compound, symmetry, system, theory, remark, volume per atom [Å3/atom], measured
BaCuSb, P63/mmc, -, DFT-r2SCAN, -, 29.4, -
Nb2Ti4Mo3, P-3m1, -, DFT-PBEsol, -, 16.0, -
CaCuAuSn2, P-1, -, DFT-PBEsol, -, 22.3, -
LaNi2In, R-3m, -, DFT-r2SCAN, -, 20.1, -
ScRh, P4/mmm, -, BLYP, -, 17.5, ScRh (Pm-3m): volume 16.45 Å³/atom (diffraction)
CdZn3O4, P-4m2, -1.5% biaxial strain in the (001) plane, DFT-r2SCAN, -, 12.8, -
Sc2SeTe2, R-3m, "(0001) biaxial strain, ε = +2.4%", r²SCAN+rVV10, -, 28.4, -
monoclinic AgCNS, -, -, DFT-PBEsol, doubtful: it relaxed to a cell whose proportions differ from the given one's by over 8%, 17.3, volume 17.71 Å³/atom (diffraction)
Co4CuSe8, F-43m, uniaxial strain ε = +2.4% along [001], DFT-PBEsol, -, 18.1, -
UGe2 (uranium digermanide), Cmmm, "(100) biaxial strain, ε = +4.5%", DFT-PBEsol, -, 20.2, -
LiMoPO, Pmma, "(100) biaxial strain, ε = +2.4%", PET-MAD-S 1.6 (machine-learned potential), -, 14.8, -
CeIrGe3, I4mm, -, DFT-HSE06, -, 19.6, -